Relaxed structures from a DFT study of interstitial Au in GaSb (F-43m)

They can include metastable forms and reference structures, such as a clean host or a free molecule. Learned potentials proposed many of the starting structures, and made any amorphous part.

A periodic cell (AuGa64Sb64, net moment 1 μB), relaxed in r2SCAN+rVV10:
129
Lattice="-12.2093 0 12.2093 0 12.2093 12.2093 -12.2093 12.2093 0" pbc="T T T"
Sb -4.494 4.535 4.488
Sb -7.659 7.601 4.474
Sb -10.704 10.735 4.523
Sb -13.726 13.735 4.564
Ga -6.021 6.011 6.015
Ga -9.226 9.193 6.061
Ga -12.213 12.216 6.099
Ga -15.243 15.244 6.097
Ga -9.159 15.259 6.106
Ga -12.208 18.312 6.105
Au -7.32 7.862 7.32
Sb -7.591 4.536 7.586
Sb -4.477 7.602 7.649
Sb -10.741 7.654 7.607
Sb -13.738 10.69 7.621
Sb -16.781 13.733 7.622
Sb -10.69 13.739 7.631
Sb -13.73 16.777 7.628
Sb -7.663 10.766 7.655
Ga -9.065 6.187 9.06
Ga -12.178 3.078 9.159
Ga -18.314 9.157 9.155
Ga -12.243 9.159 9.163
Ga -6.064 9.197 9.217
Ga 0 9.153 9.155
Ga -15.262 12.208 9.15
Ga -9.209 12.233 9.206
Ga -18.31 15.238 9.155
Ga -12.211 15.255 9.156
Ga -6.11 15.258 9.157
Ga -15.234 18.254 9.205
Ga -9.159 18.311 9.157
Sb -10.627 4.632 10.619
Sb -13.743 7.629 10.686
Sb -7.61 7.656 10.731
Sb -16.787 10.687 10.679
Sb -10.71 10.671 10.703
Sb -4.526 10.738 10.697
Sb -19.843 13.736 10.681
Sb -13.739 13.735 10.682
Sb -7.636 13.739 10.688
Sb -16.803 16.767 10.701
Sb -10.685 16.786 10.682
Sb -13.732 19.837 10.685
Ga -12.208 0.004 12.203
Ga -15.249 3.057 12.198
Ga -9.165 3.08 12.173
Ga -12.168 6.099 12.164
Ga -15.264 9.155 12.204
Ga -9.166 9.162 12.234
Ga -18.317 12.21 12.202
Ga -12.229 12.207 12.224
Ga -6.102 12.215 12.209
Ga -15.267 15.245 12.221
Ga -9.161 15.254 12.21
Ga -18.313 18.306 12.23
Ga -12.212 18.308 12.208
Ga -6.107 18.311 12.207
Ga -15.255 21.362 12.209
Ga -9.159 21.362 12.206
Sb -13.696 4.587 13.693
Sb -16.785 7.633 13.723
Sb -10.687 7.629 13.735
Sb -19.839 10.687 13.723
Sb -13.751 10.678 13.747
Sb -7.624 10.689 13.733
Sb -16.795 13.726 13.745
Sb -10.687 13.733 13.737
Sb -4.568 13.735 13.722
Sb -22.887 13.759 13.706
Sb -19.846 16.783 13.735
Sb -13.74 16.787 13.736
Sb -7.633 16.777 13.727
Sb -16.786 19.845 13.735
Sb -10.689 19.837 13.728
Sb -13.735 22.894 13.729
Ga -12.203 3.058 15.246
Ga -15.208 6.115 15.205
Ga -18.311 9.158 15.237
Ga -21.357 12.239 15.226
Ga -6.102 15.243 15.239
Ga -9.213 18.252 15.231
Ga -12.214 21.361 15.249
Ga -9.156 6.105 15.26
Ga -12.205 9.155 15.257
Ga -6.106 9.156 15.261
Ga -15.284 12.189 15.278
Ga -9.153 12.207 15.257
Ga -3.051 12.207 15.256
Ga -12.23 15.242 15.263
Ga -18.318 15.263 15.26
Ga -15.264 18.315 15.26
Sb -13.724 7.633 16.78
Sb -16.81 10.666 16.804
Sb -10.681 10.686 16.783
Sb -19.841 13.743 16.784
Sb -13.751 13.723 16.793
Sb -7.627 13.733 16.778
Sb -22.892 16.789 16.786
Sb -16.789 16.791 16.785
Sb -10.71 16.765 16.8
Sb -19.84 19.842 16.788
Sb -13.739 19.845 16.782
Sb -16.788 22.894 16.784
Ga -15.239 9.162 18.303
Ga -9.157 9.157 18.312
Ga -18.318 12.224 18.314
Ga -12.204 12.21 18.312
Ga -6.104 12.208 18.31
Ga -9.161 15.238 18.306
Ga -15.267 15.261 18.314
Ga -18.315 18.312 18.313
Ga -12.241 18.303 18.311
Ga -15.265 21.366 18.311
Sb -13.726 10.688 19.835
Sb -16.789 13.743 19.837
Sb -10.685 13.734 19.84
Sb -19.842 16.788 19.84
Sb -13.743 16.781 19.843
Sb -22.891 19.841 19.839
Sb -16.79 19.842 19.838
Sb -19.839 22.895 19.838
Ga -15.229 12.241 21.352
Ga -9.156 12.207 21.363
Ga -15.266 18.313 21.364
Sb -13.71 13.759 22.882
Sb -16.79 16.787 22.889
Sb -19.841 19.84 22.891
Sb -22.894 22.893 22.89

A periodic cell (AuGa27Sb27, charge +1), relaxed in HSE06:
55
Lattice="9.157 0 -9.157 0 9.157 -9.157 9.157 9.157 0" pbc="T T T"
Sb 10.704 10.602 -16.861
Sb 16.849 16.708 -16.866
Sb 13.693 13.755 -16.8
Ga 15.198 12.252 -15.223
Sb 10.482 13.699 -13.863
Sb 13.805 16.915 -13.795
Sb 10.674 7.617 -13.731
Sb 7.619 10.65 -13.747
Sb 13.683 10.687 -13.722
Sb 16.781 13.735 -13.709
Au 12.955 14.449 -12.985
Ga 9.158 9.145 -12.22
Ga 15.218 9.149 -12.23
Ga 12.129 12.138 -12.164
Ga 6.189 6.136 -12.136
Sb 10.747 16.698 -10.767
Sb 10.673 4.569 -10.69
Sb 13.707 7.629 -10.7
Sb 16.841 10.596 -10.728
Sb 4.577 10.692 -10.691
Sb 7.596 13.733 -10.703
Sb 7.646 7.687 -10.622
Sb 10.602 10.692 -10.638
Sb 13.822 13.668 -10.508
Ga 9.158 6.084 -9.164
Ga 12.196 9.164 -9.188
Ga 9.226 18.206 -9.245
Ga 6.238 2.896 -9.116
Ga 3.061 6.082 -9.117
Ga 6.078 9.19 -9.124
Ga 9.098 12.249 -9.122
Sb 10.608 7.704 -7.668
Sb 7.626 4.575 -7.639
Sb 4.575 7.632 -7.619
Sb 13.735 10.648 -7.64
Sb 7.572 10.736 -7.597
Sb 10.681 13.719 -7.612
Ga 9.101 2.893 -6.244
Ga 12.138 6.175 -6.208
Ga 15.388 9.144 -6.246
Ga 6.089 6.088 -6.107
Ga 3.043 9.133 -6.094
Ga 9.105 9.2 -6.098
Ga 12.224 12.191 -6.109
Ga 9.161 15.23 -6.082
Sb 4.57 4.57 -4.586
Sb 7.591 7.647 -4.599
Sb 10.683 10.686 -4.593
Ga 3.067 0.02 -3.075
Ga 6.094 3.039 -3.075
Ga 3.039 6.085 -3.057
Ga 9.093 6.1 -3.088
Ga 9.164 12.195 -3.062
Ga 3.047 3.048 -0.015
Ga 6.064 6.089 -0.03

A periodic cell (AuGa27Sb27, net moment 1 μB), relaxed in HSE06 with forces of up to 0.11 eV/Å left:
55
Lattice="9.157 0 -9.157 0 9.157 -9.157 9.157 9.157 0" pbc="T T T"
Sb 13.697 13.764 -16.852
Sb 10.683 10.666 -16.815
Sb 16.8 16.768 -16.819
Ga 15.15 12.292 -15.175
Sb 10.601 13.706 -13.758
Sb 13.74 16.844 -13.772
Sb 10.669 7.638 -13.735
Sb 7.616 10.674 -13.748
Sb 13.673 10.655 -13.688
Sb 16.836 13.756 -13.727
Au 13.478 13.873 -13.514
Ga 6.144 6.128 -12.191
Ga 12.196 6.105 -12.215
Ga 9.126 9.142 -12.218
Ga 12.09 12.107 -12.099
Sb 10.669 4.585 -10.691
Sb 13.717 7.637 -10.689
Sb 7.613 7.664 -10.651
Sb 4.572 10.68 -10.698
Sb 16.798 10.666 -10.702
Sb 7.623 13.733 -10.696
Sb 10.694 16.77 -10.708
Sb 10.563 10.631 -10.585
Sb 13.737 13.708 -10.617
Ga 9.137 6.097 -9.166
Ga 15.29 12.163 -9.151
Ga 9.168 18.29 -9.185
Ga 3.045 6.104 -9.147
Ga 12.198 9.146 -9.149
Ga 6.094 9.189 -9.128
Ga 9.084 12.213 -9.097
Sb 7.618 4.577 -7.639
Sb 4.57 7.636 -7.631
Sb 10.613 7.679 -7.65
Sb 7.552 10.738 -7.57
Sb 13.73 10.674 -7.639
Sb 10.682 13.73 -7.637
Ga 9.131 3.006 -6.151
Ga 12.149 6.143 -6.179
Ga 15.29 9.155 -6.153
Ga 0.022 6.103 -6.12
Ga 6.094 6.103 -6.107
Ga 3.039 9.147 -6.109
Ga 9.107 9.194 -6.11
Ga 12.211 12.204 -6.11
Sb 4.568 4.581 -4.583
Sb 7.618 7.634 -4.583
Sb 10.682 10.679 -4.591
Ga 6.096 3.049 -3.064
Ga 9.138 6.105 -3.058
Ga 6.094 9.144 -3.055
Ga 12.205 9.161 -3.066
Ga 9.17 12.195 -3.061
Ga 3.039 3.04 -0.03
Ga 6.1 6.104 -0.037

A periodic cell (AuGa27Sb27, charge -1), relaxed in HSE06:
55
Lattice="9.157 0 -9.157 0 9.157 -9.157 9.157 9.157 0" pbc="T T T"
Sb 10.678 10.724 -16.775
Sb 13.754 13.759 -16.83
Sb 16.79 16.814 -16.779
Ga 12.195 9.176 -15.252
Ga 12.219 15.258 -15.242
Sb 16.843 13.743 -13.754
Sb 10.668 7.665 -13.722
Sb 7.623 10.697 -13.719
Sb 13.72 10.667 -13.713
Au 13.665 13.639 -13.703
Sb 10.621 13.748 -13.701
Sb 13.725 16.878 -13.733
Ga 9.17 3.074 -12.206
Ga 12.2 6.135 -12.195
Ga 9.112 9.141 -12.183
Ga 15.263 9.175 -12.188
Ga 15.206 15.215 -12.244
Ga 12.127 12.147 -12.126
Sb 10.673 4.609 -10.667
Sb 7.576 7.601 -10.71
Sb 13.725 7.668 -10.667
Sb 4.577 10.697 -10.663
Sb 16.783 10.723 -10.67
Sb 7.628 13.757 -10.67
Sb 10.678 16.815 -10.665
Sb 10.596 10.635 -10.603
Sb 13.692 13.735 -10.604
Ga 12.212 3.08 -9.156
Ga 9.139 6.139 -9.151
Ga 15.269 6.135 -9.171
Ga 6.115 9.151 -9.165
Ga 9.155 0.035 -9.145
Ga 6.089 3.069 -9.126
Ga 3.034 6.125 -9.115
Ga 12.184 9.156 -9.12
Ga 9.138 12.216 -9.132
Sb 7.664 10.658 -7.658
Sb 7.623 4.606 -7.62
Sb 10.68 7.635 -7.604
Sb 4.57 7.666 -7.62
Sb 13.723 10.695 -7.62
Sb 10.675 13.751 -7.617
Ga 6.104 0.038 -6.101
Ga 3.046 3.064 -6.088
Ga 9.134 3.073 -6.084
Ga 0.021 6.124 -6.102
Ga 6.098 6.134 -6.092
Ga 9.165 9.162 -6.105
Ga 6.125 12.182 -6.127
Sb 4.571 4.604 -4.565
Sb 7.628 7.663 -4.564
Sb 10.676 10.694 -4.567
Ga 3.046 0.038 -3.036
Ga 6.097 3.068 -3.037
Ga 9.133 6.133 -3.028

A periodic cell (AuGa27Sb27, charge +1), relaxed in DD-RSH-CAM:
55
Lattice="9.157 0 -9.157 0 9.157 -9.157 9.157 9.157 0" pbc="T T T"
Sb 10.706 10.598 -16.865
Sb 16.854 16.703 -16.87
Sb 13.689 13.759 -16.795
Ga 15.195 12.254 -15.221
Sb 10.482 13.691 -13.872
Sb 13.814 16.917 -13.802
Sb 10.675 7.616 -13.732
Sb 7.617 10.65 -13.745
Sb 13.677 10.693 -13.718
Sb 16.775 13.739 -13.704
Au 12.953 14.453 -12.983
Ga 9.159 9.144 -12.221
Ga 15.215 9.151 -12.232
Ga 12.12 12.141 -12.157
Ga 6.189 6.143 -12.127
Sb 10.754 16.692 -10.773
Sb 10.673 4.567 -10.69
Sb 13.708 7.628 -10.701
Sb 16.844 10.592 -10.731
Sb 4.576 10.692 -10.691
Sb 7.596 13.734 -10.704
Sb 7.652 7.693 -10.616
Sb 10.595 10.69 -10.633
Sb 13.829 13.658 -10.507
Ga 9.231 18.2 -9.25
Ga 9.159 6.081 -9.164
Ga 12.197 9.164 -9.19
Ga 6.244 2.89 -9.112
Ga 3.065 6.078 -9.119
Ga 6.077 9.191 -9.123
Ga 9.095 12.251 -9.119
Sb 10.603 7.71 -7.674
Sb 7.625 4.577 -7.637
Sb 4.574 7.632 -7.62
Sb 13.733 10.648 -7.639
Sb 7.569 10.739 -7.594
Sb 10.682 13.719 -7.611
Ga 15.394 9.146 -6.253
Ga 9.098 2.886 -6.249
Ga 12.132 6.184 -6.207
Ga 6.088 6.089 -6.106
Ga 3.044 9.134 -6.092
Ga 9.104 9.203 -6.097
Ga 12.225 12.191 -6.108
Ga 9.16 15.227 -6.08
Sb 4.569 4.571 -4.585
Sb 7.591 7.648 -4.599
Sb 10.684 10.686 -4.593
Ga 3.071 0.018 -3.079
Ga 6.093 3.04 -3.075
Ga 3.039 6.085 -3.056
Ga 9.095 6.096 -3.093
Ga 9.163 12.195 -3.063
Ga 3.049 3.049 -0.013
Ga 6.062 6.087 -0.029

A periodic cell (AuGa27Sb27, net moment 1 μB), relaxed in DD-RSH-CAM with forces of up to 0.11 eV/Å left:
55
Lattice="9.157 0 -9.157 0 9.157 -9.157 9.157 9.157 0" pbc="T T T"
Sb 13.697 13.765 -16.852
Sb 10.684 10.665 -16.815
Sb 16.801 16.766 -16.819
Ga 15.152 12.288 -15.177
Sb 10.6 13.703 -13.759
Sb 13.742 16.845 -13.774
Sb 10.67 7.638 -13.735
Sb 7.616 10.675 -13.748
Sb 13.67 10.657 -13.685
Sb 16.837 13.757 -13.727
Au 13.482 13.869 -13.518
Ga 6.144 6.131 -12.187
Ga 12.196 6.106 -12.215
Ga 9.125 9.142 -12.22
Ga 12.084 12.108 -12.093
Sb 10.669 4.584 -10.69
Sb 13.717 7.638 -10.69
Sb 4.572 10.679 -10.698
Sb 16.799 10.665 -10.703
Sb 7.625 13.732 -10.697
Sb 10.696 16.769 -10.708
Sb 7.615 7.667 -10.648
Sb 10.557 10.627 -10.58
Sb 13.738 13.706 -10.616
Ga 9.137 6.096 -9.167
Ga 9.168 18.288 -9.186
Ga 3.046 6.104 -9.147
Ga 12.199 9.146 -9.149
Ga 6.094 9.191 -9.127
Ga 9.081 12.214 -9.093
Ga 15.292 12.163 -9.15
Sb 10.609 7.682 -7.652
Sb 7.618 4.579 -7.638
Sb 4.571 7.636 -7.632
Sb 7.549 10.739 -7.567
Sb 13.73 10.674 -7.639
Sb 10.684 13.729 -7.638
Ga 9.13 3.005 -6.152
Ga 12.144 6.146 -6.18
Ga 15.291 9.156 -6.154
Ga 0.024 6.103 -6.12
Ga 6.094 6.104 -6.107
Ga 3.041 9.147 -6.109
Ga 9.105 9.196 -6.109
Ga 12.212 12.204 -6.11
Sb 4.568 4.582 -4.582
Sb 7.619 7.634 -4.584
Sb 10.682 10.679 -4.592
Ga 6.096 3.05 -3.064
Ga 9.139 6.104 -3.06
Ga 6.094 9.143 -3.056
Ga 12.206 9.16 -3.067
Ga 9.17 12.195 -3.062
Ga 3.04 3.04 -0.03
Ga 6.101 6.104 -0.039

A periodic cell (AuGa27Sb27, charge -1), relaxed in DD-RSH-CAM:
55
Lattice="9.157 0 -9.157 0 9.157 -9.157 9.157 9.157 0" pbc="T T T"
Sb 10.678 10.725 -16.775
Sb 13.758 13.76 -16.831
Sb 16.79 16.813 -16.779
Ga 12.195 9.176 -15.252
Ga 12.218 15.258 -15.243
Sb 16.843 13.742 -13.758
Sb 10.669 7.667 -13.721
Sb 7.624 10.698 -13.719
Sb 13.72 10.665 -13.713
Au 13.666 13.638 -13.705
Sb 10.621 13.748 -13.698
Sb 13.725 16.88 -13.733
Ga 9.17 3.075 -12.205
Ga 12.2 6.135 -12.195
Ga 9.11 9.14 -12.184
Ga 15.264 9.174 -12.188
Ga 15.206 15.215 -12.244
Ga 12.125 12.142 -12.124
Sb 10.673 4.61 -10.666
Sb 7.575 7.598 -10.71
Sb 13.724 7.67 -10.667
Sb 4.577 10.698 -10.661
Sb 16.783 10.724 -10.67
Sb 7.627 13.757 -10.672
Sb 10.679 16.813 -10.665
Sb 10.592 10.632 -10.601
Sb 13.688 13.735 -10.604
Ga 12.213 3.081 -9.155
Ga 9.139 6.139 -9.151
Ga 15.269 6.137 -9.174
Ga 6.115 9.15 -9.167
Ga 9.155 0.035 -9.145
Ga 6.089 3.071 -9.126
Ga 3.035 6.127 -9.112
Ga 12.184 9.156 -9.119
Ga 9.138 12.219 -9.132
Sb 7.666 10.654 -7.66
Sb 7.623 4.607 -7.62
Sb 10.679 7.633 -7.604
Sb 4.572 7.669 -7.62
Sb 13.723 10.695 -7.62
Sb 10.676 13.75 -7.616
Ga 6.106 0.039 -6.102
Ga 3.047 3.064 -6.087
Ga 9.134 3.074 -6.084
Ga 0.023 6.126 -6.102
Ga 6.098 6.134 -6.092
Ga 9.166 9.162 -6.104
Ga 6.127 12.175 -6.13
Sb 4.571 4.605 -4.565
Sb 7.628 7.665 -4.566
Sb 10.675 10.694 -4.566
Ga 3.046 0.039 -3.034
Ga 6.096 3.068 -3.037
Ga 9.131 6.134 -3.028
